First-principles data

HSEsol predicts that CoBr2 in P-3m1 has a polycrystalline shear modulus G of 8.49 GPa, a polycrystalline Young's modulus E of 21.1 GPa, an isotropic Poisson's ratio of 0.244, a single-crystal elastic constant C11 of 68.3 GPa, a single-crystal elastic constant C12 of 21.6 GPa and a single-crystal elastic constant C13 of 2.0 GPa.

When CaWO4 (I41/a) is measured, a = 5.243, c = 11.374 Å (diffraction). RPBE gives scheelite-type CaWO4 a unit-cell edge length a of 5.387 Å and a unit-cell edge length c of 11.783 Å.